| compound | space group | case | method | remark | computed minimum direct energy gap [eV] | lab value |
|---|---|---|---|---|---|---|
| chalcopyrite copper aluminum sulfide | - | on the r2SCAN structure | r2SCANh | - | 3.00 | band gap = 3.6 eV (chalcopyrite) |
| cubic Ca3Al2Si3O12 | Ia-3d, cubic | - | DFT (r2SCAN) | - | 5.87 | - |
| orthorhombic K2PdSe10 | Pbam, orthorhombic | - | r2SCAN0 | - | 2.65 | - |
| antifluorite sodium selenide | - | on the r2SCAN+rVV10 structure | G0W0 from HSE06 | - | 4.41 | - |
| B1 silver(I) chloride | - | - | DFT (r2SCAN) | - | 3.50 | smallest direct gap = 5.15 eV (single crystal, direct transition at zone centre) |
| Cr2SiO4 | Fddd | - | r2SCAN0 | - | 5.23 | - |
| orthorhombic silicon phosphide | Cmc2_1, orthorhombic | - | DFT (r2SCAN) | - | 1.78 | band gap = 1.71 eV |
| ilmenite NaBiO3 | R-3 | on the r2SCAN structure | r2SCAN0 | - | 3.66 | - |
| orthorhombic CsSmCdSe3 | Cmcm, orthorhombic | on the r2SCAN+rVV10 structure | CAM-B3LYP | 4f levels left out | 5.62 | band gap = 2.47 eV (single crystal, (010) face) |
| monoclinic Ba6BiB3S12 | P2_1/c, monoclinic | - | B3LYP | it relaxed far from the starting structure | 3.90 | - |
| orthorhombic NaB15 | Imma, orthorhombic | - | hybrid DFT (HSE06) | - | 0.48 | - |
| Y3Ga5O12 | Ia-3d | - | DFT (LDA) | - | 3.73 | band gap = 6.6 eV (garnet, 298 K) |
| BaCuSF | P4/nmm | on the r2SCAN structure | an optimally tuned hybrid with spin-orbit coupling | - | 3.24 | band gap = 3.2 eV (optical measurement) |
| orthorhombic LiMgVO4 | Cmcm, orthorhombic | - | r2SCAN0 | - | 6.47 | band gap = 3.43 eV (powder, UV-Vis diffuse reflectance) |
| ZnAs2 | P21/c | - | PBE0 | - | 1.52 | band gap = 1.05 eV (monoclinic, exciton optical spectroscopy) |
| orthorhombic CsCeCdSe3 | Cmcm, orthorhombic | - | r2SCANh | - | 2.72 | band gap = 2.4 eV (orthorhombic) |